PET-OMat-S (machine-learned potential) gives CrHf4NbN6 (P-3m1, no. 164) ([0001] axis strained uniaxially by -1.2%) a V/N of 11.0 Å^3/atom.
PET-MAD-S 1.6 (machine-learned potential) gives HfTaW2Mo2 (Imm2, no. 44) a lowest optical phonon frequency at Γ (imaginary shown as negative) of 123.4 cm⁻¹.
PBE+D3 gives GaAlAsSb (P3m1, no. 156) (P = 1 GPa) a calculated band gap Eg of 0.00 eV.
Experimentally, PbTiO3 (P4mm) has a volume of 12.62 Å³/atom (298 K, diffraction). rev-vdW-DF2 predicts that tetragonal PbTiO3 (P4mm) has a V/N of 12.8 Å^3/atom.